monoclinic YBi₁₅O₂₄ in Pm | r²SCAN | self-trapped hole (STH) level above Ev: 1.36 eV | STH binding energy: 0.53 eV
orthorhombic PtIn₃₂As₇P₂₄ in Cmm2 | r2SCAN+rVV10 | heat of formation: -0.32 eV per atom
monoclinic Y₂PtGa in P2₁/m | r²SCAN | atomic volume: 22.9 Å³ per atom
Er2Ti2O7 in Fd-3m | r2SCANh | heat of formation: -3.72 eV per atom
tetragonal Pd₆CuZn₂ in P4₂/mnm, (301) face | the study of adsorption in BEEF-vdW (on RPBE's structures) | standard deviation σ_BEEF of the binding energy of adsorbed OH: 0.22 eV | standard deviation σ_BEEF of the binding energy of adsorbed OOH: 0.34 eV | spread of the binding energy difference between adsorbed OH and OOH across the BEEF-vdW ensemble: 0.17 eV
Ba2Mg(BO3)2 in R-3m | r²SCAN | atomic volume: 12.4 Å³ per atom [experimental value: volume 12.38 Å³/atom (diffraction)]
hexagonal Al₃BC in P6₃cm | r²SCAN | bulk modulus B: 152 GPa
orthorhombic Ag₄Cd₃Sn in Pmma | r²SCAN | G: 22 GPa | E: 59 GPa
orthorhombic Y₂Rh₃Al₉ in Cmcm | BEEF-vdW | heat of formation: -0.82 eV per atom
trigonal CaCd₂P₂ in P3̄m1 | r2SCAN+rVV10 | atomic volume: 22.1 Å³ per atom [experimental value: volume 22.28 Å³/atom (diffraction)]
orthorhombic Ni₃O₄ in Cmmm | a learned potential, on slabs that it relaxed and DFT didn't | ⟨γ⟩_Wulff (MLIP-relaxed slabs, not DFT-relaxed): 1.41 J/m2 | percentage area of the dominant form in the equilibrium habit, from slabs optimised with a machine-learned interatomic potential and not DFT: 39 % | equilibrium morphology flatness from MLFF-optimised slabs without DFT re-optimisation: 1.001 | elongation of the Wulff polyhedron based on surface slabs relaxed by a machine-learned force field instead of DFT: 1.08 | equilibrium morphology sphericity (slabs optimised by ML potential, not by DFT): 0.91
monoclinic CoNbO₄ in C2/m | r2SCAN+rVV10 | Wulff shape elongation: 1.118 | flatness of the crystal's equilibrium form: 1.07 | dominant facet family's share of the equilibrium crystal shape (ECS) area: 28 % | surface energy weighted by Wulff facet area fractions: 1.38 J/m2 | formation energy of a 5-nanometer particle: -2.096 eV per atom | particle sphericity from the Wulff construction: 0.88